Calculated properties

tetragonal TlCsPo2 (space group I4/mcm, #140); r²SCAN+rVV10; cell volume per atom 41.5 Å³ per atom
CeCo2Si2 (space group I4/mmm); r²SCAN; cell volume per atom 15.3 Å³ per atom; vs observed: volume = 15.34 Å³/atom (diffraction)
orthorhombic GaAu2Mg8 (space group Immm, #71); r²SCAN; cell volume per atom 19.6 Å³ per atom
rhombohedral Al3Ca (space group R-3m, #166); r²SCAN; cell volume per atom 20.3 Å³ per atom
BiCrS2 (space group R-3m); r²SCAN; cell volume per atom 21.9 Å³ per atom
TlCu2MnCl8 (space group P-1); r²SCAN+U+rVV10; cell volume per atom 23.9 Å³ per atom
cubic perovskite caesium cadmium bromide (space group Pm-3m, #221); r²SCAN+rVV10; cell volume per atom 33.2 Å³ per atom; vs observed: volume = 30.28 Å³/atom (diffraction)
orthorhombic LiRb2PS4 (space group Fddd, #70); r²SCAN+rVV10; cell volume per atom 26.9 Å³ per atom
Al2Te2O7 (space group C2/c); r²SCAN; cell volume per atom 14.2 Å³ per atom
tetragonal Ca2TlCs2F7 (space group I4/mmm, #139); r²SCAN; cell volume per atom 19.8 Å³ per atom
Mn2ScTaO6 (space group P21/c); r²SCAN+U; cell volume per atom 11.3 Å³ per atom
rhombohedral In2TlRbI6 (space group R3, #146); r²SCAN+rVV10; cell volume per atom 43.1 Å³ per atom
BaCr5Se8 (space group C2/m); r²SCAN; cell volume per atom 21.7 Å³ per atom
orthorhombic PaNa3S4 (space group Cmmm, #65); r²SCAN; cell volume per atom 22.9 Å³ per atom
Fr5IBr4 (space group Immm); r²SCAN+rVV10; cell volume per atom 51.9 Å³ per atom
cubic Nb3Ti (space group Fm-3m, #225); r²SCAN; cell volume per atom 17.8 Å³ per atom
triclinic NaHS4 (space group P-1, #2); r²SCAN+rVV10; cell volume per atom 22.5 Å³ per atom
orthorhombic In4Ca (space group Imma, #74); r²SCAN; cell volume per atom 26.0 Å³ per atom
C6H14I4N2O2Zn (space group P-1); r²SCAN+rVV10; cell volume per atom 14.1 Å³ per atom; vs observed: volume = 14.78 Å³/atom (293 K, diffraction)
monoclinic CuKRbAs (space group P21/m, #11); r²SCAN+rVV10; cell volume per atom 28.5 Å³ per atom
triclinic V4O7F5 (space group P1, #1); r²SCAN+U; cell volume per atom 12.2 Å³ per atom
monoclinic CrMg3I8 (space group C2/m, #12); r²SCAN+U+rVV10; cell volume per atom 34.0 Å³ per atom
tetragonal Np3UN4 (space group I4/mmm, #139); r²SCAN; cell volume per atom 14.9 Å³ per atom
cubic NpCdK2O6 (space group Fm-3m, #225); r²SCAN; cell volume per atom 15.1 Å³ per atom